Simulation summary

1. ordered GaTe₀.₅Se₀.₅ [P3m1], 2D sheet, 1-layer slab: DFT-r2SCAN (remark: doubtful) electron affinity 4.02 eV
2. WSSe [R3m]: PBE+D3(BJ) hole mass (harmonic mean over directions) 0.702 m_e
3. delta-MoN [P6₃mc], vanadium replacing Mo (site 2 of 2), 1 in every 16 substituted: DFT-r2SCAN substitution energy -1.34 eV
4. ordered ZnS₀.₅Se₀.₅(112̄0) slab [R3m], 3.9 Å slab: DFT (LDA) (remark: doubtful: it includes the strain energy of another functional's geometry) surface energy 0.47 J/m²
5. ordered NbAs₀.₅P₀.₅ [Imm2]: DFT (LDA) formation energy -0.95 eV per atom
6. ZnCdMg₄O₆ [P2/m], neutral Mg vacancy (site 2 of 2), relative to the pure elements, supercell of 24 atoms: DFT-r2SCAN formation energy 8.13 eV
7. CsCl-type AlFe: PW91 (remark: doubtful: it includes the strain energy of another functional's geometry) formation energy -0.32 eV per atom [measured: formation enthalpy = -50 kJ/mol, or -0.26 eV/atom (B2)]
8. tetragonal HfSrO₃ [I4/mcm]: DFT-PBE lattice constant a 5.789 Å, lattice constant c 8.350 Å
9. BiPdHf [I4mm]: rev-vdW-DF2 volume 22.4 Å³ per atom
10. MgSrO₂(001) slab [Pnma], 16.3 Å slab: PBE0@PBE calculated band gap 5.15 eV
11. TiHf₃CN₃(110) slab [P4mm], 4.5 Å slab: DFT-PBE mean distance to the nearest neighbour 2.155 Å, distance between the film's outermost nuclei 2.367 Å, shortest distance between two atoms 2.129 Å
12. Zn₃SO₆ [R3], Al replacing Zn (site 3 of 3), 1 in every 12 substituted: DFT-PBEsol net spin moment of the cell 0.999 μB, largest spin moment on one atom 0.181 μB
13. AlN [F4̄3m]: DFT-r2SCAN static dielectric constant 8.0 [measured: AlN (F-43m): static permittivity = 8.07 (film, from the ellipsometric dielectric function)]
14. Al₂NiPt(100) slab [I4/mmm], 8.3 Å slab: DFT-r2SCAN work function 4.79 eV
15. AlGaSc₂N₄(112̄0) slab [P3m1], 8.3 Å slab: DFT-PBE electron affinity 1.95 eV
16. ordered Al₀.₂₅Ga₀.₇₅P [P4̄3m]: PBE+D3(BJ) formation energy -0.45 eV per atom